KNbO3 [Amm2] (+3.38% shear strain between [001] and [100]) was studied in vdW-DF3-opt2, where its calculated smallest valence-to-conduction band gap at the same k-point equals 2.924 eV.
monoclinic Zn$_4$S$_2$SeTe [Pm] was studied in DFT (LDA), where its calculated smallest valence-to-conduction band gap at the same k-point equals 0.874 eV.
In experiments on CdTe (P63mc), the band gap is 1.47 eV (film, UV-Vis absorption). Within DFT-PBEsol, wurtzite CdTe [P63mc] (+0.75% biaxial strain in the (11-20) plane) is found to have a calculated smallest valence-to-conduction band gap at the same k-point of 0.589 eV.
Experimentally, AlP (cubic, F-43m) at ambient pressure has a smallest direct gap of 3.6 eV (4.2 K, at Γ point). Within DFT-HSE06, wurtzite AlP [P6$_3$mc] (at 0.5 GPa) is found to have a calculated smallest valence-to-conduction band gap at the same k-point of 3.326 eV.
trigonal Zr$_2$SnPtS$_8$ [P3m1] (constrained to the Zr$_2$SnPtSe$_8$ lattice) was studied in rVV10, where its calculated smallest valence-to-conduction band gap at the same k-point equals 1.145 eV.
Within DFT-r2SCAN, trigonal Mg$_2$CdHgTe$_4$ [P3m1] (biaxially strained by +2% in the (0001) plane) is found to have a calculated smallest valence-to-conduction band gap at the same k-point of 0.866 eV.
Within DFT-HSE06, monoclinic Zn$_3$CdO$_2$S$_2$ [C2] ((001) plane strained biaxially by +3%, remaining dimensions unchanged) is found to have a calculated smallest valence-to-conduction band gap at the same k-point of 1.922 eV, a strain energy per atom of 18.34 meV per atom and a half-trace of the in-plane stress tensor (compression negative) of 5.578 GPa.
Within r2SCAN+SOC, orthorhombic Ga$_3$BP$_4$ [Pmm2] is found to have a calculated smallest valence-to-conduction band gap at the same k-point of 1.156 eV.
Within DFT-HSE06, Cd2OTe [I-42d] (-1.5% biaxial strain in the (001) plane) is found to have a calculated smallest valence-to-conduction band gap at the same k-point of 0.653 eV, a strain energy per atom of 1.453 meV per atom and a half-trace of the in-plane stress tensor (compression negative) of -0.663 GPa.
orthorhombic In$_2$SbAsS$_6$ [Pmn2$_1$] was studied in TASK, where its calculated smallest valence-to-conduction band gap at the same k-point equals 1.915 eV.
monoclinic LuInNb$_2$O$_8$ [Cm] was studied in TASK, where its calculated smallest valence-to-conduction band gap at the same k-point equals 4.787 eV.
Within evGW0@PBEsol, KAuS [Cmcm] is found to have a calculated smallest valence-to-conduction band gap at the same k-point of 3.534 eV.
Within DFT-HSE06, monoclinic K$_2$NaInI$_4$ [P2/m] (under uniaxial strain of +1.5% in the [010] direction) is found to have a calculated smallest valence-to-conduction band gap at the same k-point of 3.563 eV.
Within r2SCAN+D3(BJ)-ATM+SOC, ScAg3As2O8 [C2/m] (+2% uniaxial strain along [010]) is found to have a calculated smallest valence-to-conduction band gap at the same k-point of 1.614 eV.
rhombohedral Sc$_2$ZnO$_4$ [R3m] (at 4 GPa) was studied in DFT-PBEsol, where its calculated smallest valence-to-conduction band gap at the same k-point equals 3.060 eV.
Within HISS+SOC, orthorhombic Al$_4$BSb$_5$ [Imm2] is found to have a calculated smallest valence-to-conduction band gap at the same k-point of 1.153 eV.
Within HSE06+D3(BJ), Mg3AlGaSe6 [R3m] is found to have a calculated smallest valence-to-conduction band gap at the same k-point of 0.637 eV.
As measured, SnSe2 (phase not stated) has a smallest direct gap of 1.97 eV (single crystal, 77 K, allowed direct transitions, n-type, optical absorption). Within DD-r2SCANH, tetragonal SnSe$_2$ [I-42d] is found to have a calculated smallest valence-to-conduction band gap at the same k-point of 2.550 eV.
hexagonal CsY$_2$TlSe$_4$ [P-6m2] (under uniaxial strain of -1% in the [0001] direction) was studied in M06-SX, where its calculated smallest valence-to-conduction band gap at the same k-point equals 3.050 eV.
Within DD-RSH-CAM, LaS2 [C2/m] is found to have a calculated smallest valence-to-conduction band gap at the same k-point of 3.726 eV.
orthorhombic Ra$_2$YSbO$_6$ [Immm] (constrained to the Ra$_2$YBiO$_6$ lattice) was studied in DFT-r2SCAN, where its calculated smallest valence-to-conduction band gap at the same k-point equals 3.772 eV.
orthorhombic RbNa$_2$H$_3$ [Immm] (under uniaxial strain of +0.75% in the [001] direction) was studied in r2SCAN0, where its calculated smallest valence-to-conduction band gap at the same k-point equals 5.125 eV, its strain energy per atom equals 0.104 meV per atom and its axial stress under uniaxial loading (tensile positive) equals 0.240 GPa.
rhombohedral Mg$_2$GaBiO$_6$ [R3] (biaxially strained by -3% in the (10-10) plane) was studied in PBEsol0, where its calculated smallest valence-to-conduction band gap at the same k-point equals 4.004 eV, its strain energy per atom equals 20.24 meV per atom and its half-trace of the in-plane stress tensor (compression negative) equals -10.14 GPa.
Within DFT-HSE06, rhombohedral NaRhS$_2$ [R-3m] is found to have a calculated smallest valence-to-conduction band gap at the same k-point of 1.841 eV.
Within CAM-B3LYP, trigonal In$_2$Ga$_6$Se$_7$S [P3m1] ((0001) plane strained biaxially by +1%, remaining dimensions unchanged) is found to have a calculated smallest valence-to-conduction band gap at the same k-point of 3.750 eV.
Within HLE17, Na2S3 [Fdd2] is found to have a calculated smallest valence-to-conduction band gap at the same k-point of 2.533 eV.
monoclinic N$_2$SeS$_2$O$_2$ [C2/c] (at 1.5 GPa) was studied in r2SCAN+D3(BJ), where its calculated smallest valence-to-conduction band gap at the same k-point equals 1.541 eV.
tetragonal ScTaO$_4$ [I4$_1$md] (constrained to the GaTaO$_4$ lattice) was studied in DFT-HSE06, where its calculated smallest valence-to-conduction band gap at the same k-point equals 5.283 eV.
rhombohedral Cu$_3$TaSe$_3$Te [R3m] was studied in DFT-PBEsol, where its calculated smallest valence-to-conduction band gap at the same k-point equals 1.817 eV.
orthorhombic YAgSSe [Cmm2] (under uniaxial strain of +2.25% in the [010] direction) was studied in vdW-DF-cx, where its calculated smallest valence-to-conduction band gap at the same k-point equals 0.893 eV.
In experiments on CdS (P63mc), the band gap is 2.4 eV (bulk). CdS [R3m] was studied in DFT-HSE06, where its calculated smallest valence-to-conduction band gap at the same k-point equals 2.158 eV.
Within r2SCAN0, monoclinic In$_3$GaSe$_3$S [Cm] (at 2 GPa) is found to have a calculated smallest valence-to-conduction band gap at the same k-point of 2.194 eV.